DFT results

tetragonal Sr3GaNbO7 (space group No. 107), -2% biaxial strain in the (001) plane | PBEsol | calculated smallest valence-to-conduction band gap at the same k-point: 1.286 eV
ZrSiC2 (space group P3m1) | r²SCAN | calculated smallest valence-to-conduction band gap at the same k-point: 1.012 eV
B8 magnesium telluride | r²SCAN | calculated smallest valence-to-conduction band gap at the same k-point: 2.734 eV; vs experiment: MgTe (F-43m): band gap = 3.5 eV (quoted in the Experimental column of Table 1)
orthorhombic GeSi2O6 (space group No. 21), +2% uniaxial strain along [010] | revPBE | calculated smallest valence-to-conduction band gap at the same k-point: 4.814 eV